First-principles data

DFT-PBEsol predicts that Ca5Sm2Rh (R-3m) has a modulus of rigidity of 9 GPa and a Young's modulus E of 23 GPa. DFT-PBEsol gives SiO2 (R-3c) (compare: structure) an E<sub>g</sub> (PBEsol) of 5.61 eV. In the lab, SiO2 (amorphous, fused silica) shows a band gap of 9.0 eV (298 K). r2SCAN+rVV10 gives Ba1 Li2 S4 Sn1 (No. 121) a mean atomic volume of 23.6 A^3/atom. r2SCAN+rVV10 predicts that As1 Fe1 Hf1 Li1 (No. 216) has a calculated band gap of 0.92 eV. DFT-r2SCAN predicts that Hg2SeS (Cmmm) has an enthalpy of formation of -0.19 eV/atom. the Bethe-Salpeter equation (on r2SCAN's bands) gives Br4 Mg1 Rb2 (No. 139) a BSE binding energy of the lowest singlet exciton of 0.799 eV, an E(first bright exciton) − E(S<sub>1</sub>) of 0.000 meV, an energy of the first non-dark singlet exciton relative to the lowest singlet of 0.000 meV, a total oscillator strength of the lowest bright exciton of 3.48 per nm³ and a first bright exciton's oscillator strength in its most strongly absorbed polarisation of 5.2 per nm³. r2SCAN with independent particles and HSE06's gap gives Hg5S4O14 (C2) (gap: HSE06, wavelength: 589, thickness: 500) a polarization anisotropy of the absorption onset of 0.50 eV, an α(589 nm) of 0.00 per μm, a theoretical maximum solar cell efficiency for a film 500 nm thick of 1.3 % and an ion-clamped dielectric constant within the independent-particle approximation (IPA) of 3.82. DFT-r2SCAN gives potassium iron trifluoride (KFeF<sub>3</sub>) (No. 221) a net spin moment of 0.00 Bohr magnetons per atom. DFT-HSE06 gives MnGe3O8 (Cmmm) (temperature: 300) a HSE06-BTE ratio of four-phonon to total scattering for heat-conducting modes at T = 300 K of 2.6 % and a HSE06 BTE mean free path Λ<sub>50</sub> at 50% thermal conductivity accumulation at 300 K of 77.9 nm. DFT-HSE06 predicts that half-Heusler titanium nickel tin has a calculated band gap of 0.60 eV. DFT-HSE06 gives Ag2 Si1 Te4 Zn1 (No. 121) a net spin moment of 0.00 Bohr magnetons per atom. DFT-r2SCAN predicts that Al4 Cu3 Ga3 (No. 229) has an enthalpy of formation of -0.02 eV/atom. DFT-r2SCAN gives zinc antimonate (ZnSb<sub>2</sub>O<sub>6</sub>) (No. 162) a mean atomic volume of 11.6 A^3/atom. When ZnSb2O6 (P42/mnm) is measured, the volume is 11.19 Å³/atom (diffraction). r2SCAN+rVV10 predicts that the Al2 Bi1 In1 Sb2(11-20) surface (No. 156) has an ionization energy of 4.75 eV. DFT-HSE06 gives Al2 B2 Ge1 O12 Sr2 Ti1 (No. 148) (temperature: 300) a HSE06-BTE ratio of four-phonon to total scattering for heat-conducting modes at T = 300 K of 10.5 % and a HSE06 BTE mean free path Λ<sub>50</sub> at 50% thermal conductivity accumulation at 300 K of 12.4 nm. B3LYP gives O6 Sn1 Ti2 (No. 12) a high-frequency dielectric constant of 4.68, a frequency of the softest optical mode at the Brillouin-zone center of -38 cm⁻¹ and a maximum phonon frequency ω<sub>max</sub> at Γ (with NAC) of 787 cm⁻¹.